InGaAlN3 (Cm), (010) surface, 6.5 Å film
functional: PBEsol
electron affinity: 4.30 eV

Zn3O2S (Imm2), (100) surface, 6.9 Å film
functional: PBE
computed bandgap energy: 1.79 eV

RhCo₂NiAl₄ (P4/mmm)
functional: LDA (VWN)
computed bandgap energy: 0.00 eV

corundum-type indium oxide
functional: r2SCAN
enthalpy of formation: -1.83 eV per atom
measured: formation enthalpy -925.92 kJ/mol, or -1.9193 eV/atom (α, 298 K)

WMoSeTe3 (P3m1), neutral Se vacancy, 24-atom cell, from the pure elements
functional: rev-vdW-DF2
formation enthalpy: 3.45 eV

w-indium nitride (101̄0) surface, 6.2 Å thick
functional: HSE06
computed bandgap energy: 1.34 eV
measured: bulk InN (P63mc): band gap 0.7 eV (photoluminescence)

Zr4CN3 (C2/m), (010) surface, 8.1 Å film
functional: SevenNet-0 (machine-learned potential)
specific surface energy: 2.34 J/m^2

WTiC₂, (112̄0)-oriented film, thickness ≈ 8 Å, indexed as {110} in the underlying cubic cell
functional: SCAN
WF: 4.13 eV

NaSnP (P6₃mc), neutral native Sn interstitial (Snᵢ), 24-atom supercell
functional: LDA
largest displacement of a host atom: 1.438 Å

RuAl₂ (110) surface (I4/mmm), 4.4 Å thick
functional: HSE06
WF: 4.44 eV

Ga₅P₂NAs₂ (Pm)
functional: PET-OMat-S (machine-learned potential)
enthalpy of formation: -0.25 eV per atom

TaN (tantalum nitride) (P6̄2m), (101̄1)-oriented surface, 4.9 Å thick
functional: PBEsol
specific surface energy: 2.60 J/m^2

YScAl₂O₆ (R32)
functional: MACE-MPA-0 (machine-learned potential)
enthalpy of formation: -3.36 eV per atom

Pb2SnSe3 (Immm), (100) surface, 4.3 Å film
functional: PBE
electron affinity: 3.30 eV

HgMg2SeTe2 (Imm2), (100) surface, 6.7 Å film
functional: HSE06@PBE
ionization potential: 5.84 eV

L12 AuCu₃, neutral Cu vacancy (VCu), 32-atom supercell, Cu-rich conditions
functional: r2SCAN
remark: doubtful: it includes the strain energy of another functional's geometry
formation enthalpy: 0.66 eV

trigonal BaSi2 (P-3m1), (11-20) surface, 8.1 Å film
functional: PBEsol
WF: 3.18 eV

wurtzite indium arsenide (101̄0) surface (P6₃mc), 7.4 Å thick
functional: PBEsol
electron affinity: 4.12 eV
measured: InAs (F-43m): electron affinity 4.9 eV

LuScNi₂Sb₂ (112̄0) surface (R3m), 4.3 Å thick
functional: r2SCAN
remark: doubtful: it includes the strain energy of another functional's geometry
specific surface energy: 1.39 J/m^2

Ta₂NbIr (Fm3̄m)
functional: r2SCAN
cell parameter a: 6.442 Å

Pt3In7 (Im-3m), Ga substituting for In (7-fold site), 7.14% Ga
functional: r2SCAN
remark: doubtful
density of electronic states g(E) within roughly 0.4 eV on either side of the Fermi level: 0.272 states/eV per atom

ordered In₀.₂₅Ga₀.₇₅P₀.₅As₀.₅ (010) surface (Cm), 10.0 Å thick
functional: PBE+D3(BJ)
ionization potential: 5.09 eV

rutile GeO2 (P42/mnm), (110) surface, 15.6 Å film
functional: HSE06
computed E_g^dir: 3.397 eV
measured: bulk GeO2 (rutile, P42/mnm): band gap 4.68 eV (10 K, optical absorption)

ordered Ba₀.₅Sr₀.₅ZrO₃ (100) surface (I4̄2m), 8.7 Å thick
functional: rigid-ion Morse (force field)
specific surface energy: 1.95 J/m^2

HfSTe (P3m1), sheet, 5 layers
functional: LDA
remark: doubtful
WF: 5.07 eV

HfZrTi₃MoN₆ (Cm)
functional: r2SCAN
computed bandgap energy: 0.00 eV

B₂NP (112̄0) surface (P3m1), 10.1 Å thick
functional: PBE
remark: doubtful: it includes the strain energy of another functional's geometry
specific surface energy: -0.24 J/m^2

ordered Cs₂Na₀.₅Li₀.₅GaCl₆ (R3m)
functional: LDA
remark: doubtful: it includes the strain energy of another functional's geometry
Cs₂LiGaCl₆–Cs₂NaGaCl₆ mixing energy (R3̄m endmembers as reference): 0.382 meV per atom

ordered GeS₀.₅Se₀.₅ (Pmc2₁), 2D sheet, 2-layer-thick film
functional: PBE0@PBE
computed bandgap energy: 2.27 eV
measured: bulk GeS0.5Se0.5 (alloy, Pnma): band gap 1.38 eV (polarised absorption and photoreflectance)

KLiTe (P4/nmm), Ni atom occupying a Li lattice site (NiLi), +1.5% biaxial strain in the (001) plane, 1/8 doping
functional: SevenNet-l3i5 (machine-learned potential)
energy of substitution: 2.22 eV

MnNiP (P6̄2m), As atom occupying a P lattice site (AsP) (next to 6 Mn and 3 Ni), 1 of 9 replaced
functional: PBE
remark: doubtful: it includes the strain energy of another functional's geometry
energy of substitution: 1.00 eV

CoPtNi, (001)-oriented film, t_film ≈ 13 Å, surface ∥ parent {0001}_hex
functional: PBE
WF: 5.01 eV